First-principles data

Li5PTe in P4/mmm
functional: r2SCAN
volume: 17.1 Å³ per atom

ScAgSiSe4 in I-4, tetragonal
functional: PBEsol
elastic constant C13: 25.46 GPa
elastic constant C33: 36.69 GPa
elastic constant C44: 8.59 GPa
Poisson's ratio (Hill average): 0.371
longitudinal speed of sound in a polycrystal: 3.093 km/s
transverse speed of sound in a polycrystal: 1.402 km/s

BSe in P63/mmc
functional: PET-OMat-S (machine-learned potential)
remark: doubtful: it includes the strain energy of another functional's geometry
energy relative to the R-3m structure: 1229 meV/atom

Al8Ru5CoPt2 in I4/mmm, tetragonal, -2% biaxial strain in the (100) plane
functional: r2SCAN
volume: 12.9 Å³ per atom

Pb2P2O5 in Immm, orthorhombic
functional: SevenNet-l3i5 (machine-learned potential)
formation energy: -1.07 eV per atom

GaSrSiH in P3m1, trigonal, +2.4% biaxial strain in the (10-10) plane
functional: PET-MAD-S 1.6+D3(BJ) (machine-learned potential)
volume: 19.0 Å³ per atom
expt.: unstrained GaSrSiH (P3m1): volume = 19.00 Å³/atom (diffraction)

GeSi3C3Sn in P3m1, -2% uniaxial strain along [0001]
functional: HSE06
calculated band gap: 0.00 eV

CuCo6Ti5 in Immm, orthorhombic
functional: EAM (force field)
remark: doubtful: it relaxed to a cell whose proportions differ from the given one's by over 8%
volume: 13.7 Å³ per atom

Sn6CuAu3Ni2 in P-31c, trigonal
functional: r2SCAN
calculated band gap: 0.00 eV

Ba2EuSb2 in P-3m1
functional: r2SCAN
largest spin moment on one atom: 6.617 μB

TiCaGe2O7 in C2, monoclinic, +0.5% biaxial strain in the (001) plane
functional: r2SCAN
volume: 12.5 Å³ per atom

AlYIn in P-62m, hexagonal
functional: PET-MAD-S 1.6 (machine-learned potential)
elastic constant C44: 41.95 GPa
Poisson's ratio (Hill average): 0.269
longitudinal speed of sound in a polycrystal: 4.249 km/s
transverse speed of sound in a polycrystal: 2.388 km/s
elastic Debye temperature: 276.8 K